{"formula": "ordered Mg₀.₆Zn₀.₄(100) surface", "sg": "Immm, #71", "case": "slab thickness = 8.8 Å", "xc": "HSE03", "work function [eV]": 4.0}
{"formula": "rock-salt ScS", "sg": "Fm-3m", "case": "Cr substituting for Sc, 1 in 16", "xc": "DFT-PBEsol", "spin polarisation near the Fermi level [%]": 5.43}
{"formula": "AlCoV₂", "sg": "I4/mmm, #139", "case": "neutral point defect Vac_Al, calculated in a cell of 32 atoms", "xc": "DFT-PBEsol", "mean outward shift of the defect site's first shell of neighbours [Å]": -0.100, "largest shift of a host atom [Å]": 0.186}
{"formula": "double perovskite Ba2NiMoO6", "sg": "Fm-3m", "xc": "MACE-MPA-0 (machine-learned potential)", "volume [Å³ per atom]": 14, "experiment": "volume = 13.03 Å³/atom (diffraction)"}
{"formula": "RhTa(001) surface", "sg": "Pmma, #51", "case": "slab thickness = 9.6 Å", "xc": "DFT-HSE06", "density of states within about 0.4 eV of the Fermi level [states/eV per atom]": 0.708}
{"formula": "Co₄Fe(0001) surface", "sg": "R3̄m, #166", "case": "slab thickness = 4.0 Å", "xc": "BEEF-vdW", "remark": "doubtful: it includes the strain energy of another functional's geometry", "surface energy [J/m²]": 2.6}
{"formula": "Ag₃In₃Mg(0001) surface", "sg": "R3̄, #148", "case": "slab thickness = 11.1 Å", "xc": "r²SCAN+SOC", "remark": "doubtful", "density of states within about 0.2 eV of the Fermi level [states/eV per atom]": 0.354}
{"formula": "AgOPS₃Zn", "sg": "P1, #1", "xc": "DFT-r2SCAN", "formation energy [eV per atom]": -0.8}
{"formula": "Ge₃Ta₄V", "sg": "C2/c, #15", "case": "neutral point defect Vac_Ge (next to 2 Ge and 8 Ta), calculated in a cell of 32 atoms", "xc": "DFT-HSE06", "density of states within about 0.4 eV of the Fermi level [states/eV per atom]": 0.399}
{"formula": "Fe₄Zn₃", "case": "slab cut parallel to the (001) plane, approx. thickness: 10 Å, orientation: {100} (parent cubic basis), substitution: In for outermost Zn", "xc": "SCAN+rVV10", "net magnetic moment [μB per atom]": 1.4}
{"formula": "C₂NiSc(100) surface", "sg": "P4/nmm, #129", "case": "slab thickness = 10.0 Å", "xc": "SG4", "remark": "doubtful: it includes the strain energy of another functional's geometry", "surface energy [J/m²]": 2.3}
{"formula": "MgZn₂Zr", "case": "slab cut parallel to the (110) plane, approximately 12 Å thick, with Hf on the outermost Mg sites", "xc": "DFT-PBEsol", "mean distance to the nearest neighbour [Å]": 2.787, "height between the outermost atoms [Å]": 9.458, "distance from a replaced site to the nearest atom of the rest of the film [Å]": 2.847}